Calculated properties

DFT-r2SCAN run on orthorhombic Sr2Cu2Ga (Immm) finished: volume per atom = 24.2 Å3/atom
DFT-r2SCAN run on ZnScZr2N2 (P63/mmc), (0001) surface finished: γ_surf = 1.78 J m⁻²
r2SCAN+rVV10, against HSE06's band edges run on monoclinic ScI2Cl (C2/m), magnesium dopant on a scandium site finished: distance of the deepest charge transition level from the closer band edge = 0.74 eV, acceptor level above the VBM = 0.74 eV
DFT-r2SCAN run on rhombohedral ScZr2PS4 (R-3m) finished: magnetic moment = 0.00 μB/atom
DFT-r2SCAN run on trigonal CsCe6O12 (P-3m1) finished: ΔHf = -3.54 eV atom⁻¹
r2SCAN+rVV10 run on LiAgCdAl2S5 (C222), (101) surface finished: γ_surf = 0.72 J m⁻²
DFT-r2SCAN run on filled skutterudite LaCo4P12 finished: density ρ = 5.22 g cm⁻³, formation energy with respect to competing phases = 103 meV atom⁻¹, cohesion energy = 4.30 eV atom⁻¹, DOS at EF = 0.51 per eV per atom
vdW-DF-cx run on rhombohedral Ta(SeO3)F3 (R-3) finished: density ρ = 4.86 g cm⁻³, formation energy with respect to competing phases = 51 meV atom⁻¹
DFT-r2SCAN run on La2HgO2Te2 (P42/nmc), (104) surface finished: γ_surf = 0.50 J m⁻²
an optimally tuned hybrid (PBE-based, with a spin-orbit correction) run on matlockite-type yttrium oxychloride finished: calculated Eg^dir − Eg (optimally tuned hybrid) = 0.00 eV
DFT-r2SCAN run on rhombohedral Pb5ThHf4O15 (R3c) finished: volume per atom = 15.0 Å3/atom
rev-vdW-DF2 run on Ta6NbPdSe (P4/nmm) finished: ΔHf = -0.27 eV atom⁻¹
DFT-r2SCAN run on rhombohedral HfNiAs (R3m) finished: density ρ = 11.05 g cm⁻³, formation energy with respect to competing phases = 42 meV atom⁻¹, cohesion energy = 5.48 eV atom⁻¹, DOS at EF = 0.44 per eV per atom
DFT-r2SCAN run on Ag7Nb8O24 (R3) finished: density ρ = 6.44 g cm⁻³, formation energy with respect to competing phases = 35 meV atom⁻¹, cohesion energy = 5.69 eV atom⁻¹, DOS at EF = 0.46 per eV per atom
DFT-r2SCAN run on monoclinic ScZr2Ti2N4 (C2/m) finished: magnetic moment = 0.00 μB/atom
DFT-r2SCAN run on orthorhombic CaLu2Rh2GeSi2 (Cmc2_1), (010)-oriented surface finished: γ_surf = 1.07 J m⁻²
r2SCAN+rVV10 run on orthorhombic Ba4Sb2Te (Pnma) finished: ΔHf = -1.49 eV atom⁻¹
DFT-r2SCAN run on tetragonal W5Ge3 (I4/mcm) finished: magnetic moment = 0.00 μB/atom
DFT-r2SCAN run on hexagonal La2Ni2Se (P6_3/mmc) finished: K0 = 78 GPa
an optimally tuned hybrid (PBE-based) run on orthorhombic SiOSe (Pnma) finished: short-range HFX fraction αSR (tuned) = 43.2 %, spread of the Wannier function used for tuning = 2.18 Å²
PBEsol ΔSCF, scaled to measurement run on rhombohedral KBa3CaB3N6 (R-3m) finished: est. first 4f-to-5d transition energy of Ce(III) in absorption = 2.47 eV
DFT-r2SCAN run on monoclinic Na2LiTl3Cu2In2S10 (C2) finished: volume per atom = 24.2 Å3/atom
r2SCAN+U+rVV10 run on triclinic Cs2W2O7 (cesium ditungstate) (P-1), (010)-oriented surface finished: γ_surf = 0.27 J m⁻²
DFT-r2SCAN run on Mn3FeSi4 (R3) finished: K0 = 190 GPa
DFT-r2SCAN run on orthorhombic NdAlO3 (neodymium aluminate) (Cmcm), (110)-oriented surface finished: γ_surf = 1.27 J m⁻²
DFT-HSE06 run on monoclinic MgSi8As10 (C2/m) finished: calculated E_gap = 0.46 eV
DFT-r2SCAN run on TiSi2O6 (C2/c), (100) surface (remark: perhaps lowered by a distortion) finished: γ_surf = 1.39 J m⁻²
DFT-r2SCAN run on triclinic Na4BeGaGe4O12(OH) (P1) finished: K0 = 50 GPa
DFT-r2SCAN run on monoclinic Pd6AuAl (C2/m), (31-2)-oriented surface finished: r²SCAN adsorption energy E_ads of molecularly adsorbed H2O = -0.50 eV
DFT-r2SCAN run on monoclinic Tm5Ru2 (C2/c), (110)-oriented surface finished: γ_surf = 1.30 J m⁻²
DFT-PBEsol run on orthorhombic Ti2W2C3 (Cmmm) finished: K0 = 283 GPa
DFT-r2SCAN run on SnTa2TeO10 (P1) finished: ΔHf = -2.19 eV atom⁻¹